Calculated properties

Crystal	Space group	Functional	Spin moment of gadolinium [μ_B]	measured
GdPt2	Fd-3m	DFT-r2SCAN	7.11	-
GdSi (gadolinium monosilicide)	Pnma, #62	vdW-DF3-opt2	7.03	-
Ba2GdInSe5	Cmc21	PBE+D3	6.89	-
GdIn3	Pm-3m, #221	DFT-PBE	7.01	-
GdB6 (gadolinium hexaboride)	Pm-3m, #221	r²SCANh	7.06	ordered moment = 6.9 μB (for Gd, by neutron diffraction)